First-principles data

bcc Fe [Im-3m] was studied in DFT-PBEsol, where its bulk modulus B_0 equals 214 GPa. In experiments on it, the bulk modulus is 162 GPa (high-pressure X-ray diffraction).
Within MACE-MPA-0 (machine-learned potential), FeHfH2 [Cmmm] is found to have a bulk modulus B_0 of 191 GPa.
TaNbN2 [P3m1] was studied in MACE-MPA-0 (machine-learned potential), where its bulk modulus B_0 equals 227 GPa.
Within PET-OMAD-S (machine-learned potential), Sn2Ge3Si3 [R3m] is found to have a bulk modulus B_0 of 63 GPa.
PtAgCu3 [R3m] was studied in MACE-MPA-0 (machine-learned potential), where its bulk modulus B_0 equals 140 GPa.
Within optB86b-vdW, fcc nickel is found to have a bulk modulus B_0 of 211 GPa. Measurements on Ni (Fm-3m) find a bulk modulus of 186 GPa (300 K).
Ni3Au [Imm2] was studied in MACE-MPA-0 (machine-learned potential), where its bulk modulus B_0 equals 168 GPa.
Within MACE-MPA-0 (machine-learned potential), magnesium metasilicate [C2/m] is found to have a bulk modulus B_0 of 170 GPa. Measurements on MgSiO3 (bridgmanite (perovskite)) find a bulk modulus of 253 GPa (polycrystal, 298 K, adiabatic, Brillouin scattering).